First-principles data

Calculations on C12H13N5O2S (P-1, #2) with r2SCAN+rVV10 yield a mean atomic volume of 9.8 A^3/atom.
With r²SCAN, we obtain for titanium chromium silicide (Ti4Cr4Si7) (I4/mmm, #139) a mean atomic volume of 13.8 A^3/atom.
Calculations on hafnium copper carbide (Hf6CuC4) (Cmcm, #63) with r²SCAN yield a mean atomic volume of 14.3 A^3/atom.
With r2SCAN+U, we obtain for barium lanthanum titanium oxide (Ba2LaTi2O7) (I4/mmm, #139) a mean atomic volume of 14.1 A^3/atom.
With r2SCAN+rVV10, we obtain for rubidium neodymium bismuth sulfide (Rb3NdBi2S6) (C2/m, #12) a mean atomic volume of 28.6 A^3/atom.
Calculations on Rh14IrCu intermetallic (Amm2, #38) with r²SCAN yield a mean atomic volume of 13.7 A^3/atom.
With r²SCAN, we obtain for Mg2NiGa intermetallic (P63/mmc, #194) a mean atomic volume of 16.5 A^3/atom.
Calculations on La6Ni2Ga intermetallic (Immm, #71) with r²SCAN yield a mean atomic volume of 28.7 A^3/atom.
Calculations on Cs2LiPuF6 (Fm-3m) with r²SCAN yield a mean atomic volume of 17.7 A^3/atom.
Experimentally, UNBr (P4/nmm) has a volume of 20.61 Å³/atom (diffraction). Calculations on UNBr (R-3m) with r2SCAN+rVV10 yield a mean atomic volume of 21.4 A^3/atom.
In experiments on Mn3(SeO3)3·H2O (P-1), the volume is 14.09 Å³/atom (293 K, diffraction). Calculations on Mn3(SeO3)3·H2O (P-1, #2) with r2SCAN+U yield a mean atomic volume of 14.2 A^3/atom.
With r2SCAN+rVV10, we obtain for Ca3BN2I3 (R32, #155) a mean atomic volume of 27.3 A^3/atom.